DFT results

[PBEsol] cesium hexafluorobromate(V) (space group #166): atomic volume = 19.2 Å³ per atom [observed: CsBrF6 (R-3): volume 17.48 Å³/atom (diffraction)]
[PBEsol] BaPt4Ag (space group F-43m) (remark: without LO-TO splitting): ω_max(Γ) = 212 cm⁻¹
[vdW-DF2] C4MoSi3 (space group #42), Aem2-ordered: density of states within about 0.4 eV of the Fermi energy = 0.212 states/eV per atom, DOS spin polarization near EF = 45.88 %, highest spin moment of any atom = 1.458 μ_B
[rVV10] OsTe2Br12 (space group C2/m): net spin moment = 0.13 Bohr magnetons per atom
[HSE06] Ba2La2Cu2Se3S3 (space group Pm), +1.5% biaxial strain in the (001) plane: atomic volume = 28.5 Å³ per atom
[r2SCAN] vanadium hemicarbide (space group #164): atomic volume = 10.8 Å³ per atom [observed: V2C (Pbcn): volume 10.99 Å³/atom (diffraction)]
[r²SCAN+rVV10] Bi4SSe7 (space group #8): calculated smallest direct gap = 1.022 eV
[HSE06] Cd3SeTe2 (space group #119): calculated smallest direct gap = 1.441 eV
[MACE-MPA-0 (machine-learned potential)] GeO3Sn (space group #160): bulk modulus K = 90 GPa
[r²SCAN+D3(BJ)] TiNb3SSe7 (space group Pm): average of the 6 shortest interatomic distances from the Nb site = 2.584 Å
[HSE06] GdLa3O (space group #123): C33 = 75.55 GPa, C44 = 40.80 GPa, highest spin moment of any atom = 7.929 μ_B, Poisson's ratio (Voigt–Reuss–Hill average) = 0.260, speed of sound (longitudinal, polycrystalline) = 3.506 km s⁻¹, shear sound speed (polycrystalline) = 1.998 km s⁻¹
[LDA] orthorhombic potassium metaaluminate, -1.6% (001) biaxial strain (remark: doubtful): hole conductivity effective mass (directional harmonic mean) = 3.078 m_e